First-principles data

optB86b-vdW predicts that molybdenum(V) fluoride (space group C2/m) has a lattice parameter a of 9.529 Å, a lattice constant b of 14.274 Å, a c-axis length of 5.083 Å and a lattice parameter β of 97.25 °. When MoF5 (C2/m) is measured, a = 9.472, b = 14.12, c = 5.086 Å (single crystal, 100 K, single-crystal XRD, on the paper's own axes).
SCAN predicts that Ba3Zr2S7 (space group P42/mnm) has a lattice parameter a of 7.120 Å and a c-axis length of 25.448 Å. When Ba3Zr2S7 (P42/mnm) is measured, a = 7.056, c = 25.371 Å (153 K, diffraction).
r2SCAN meta-GGA predicts that bismuth orthotantalate (space group Pnna) has a volume per atom of 13.9 Å3/atom. In experiments on BiTaO4 (Pnna), the volume is 13.72 Å³/atom (diffraction).
vdW-DF-cx gives orthorhombic BeSiN2 (space group Pna21) an elastic tensor component C$_{33}$ of 510 GPa, an elastic tensor component C$_{44}$ of 153 GPa and an elastic tensor component C$_{66}$ of 180 GPa.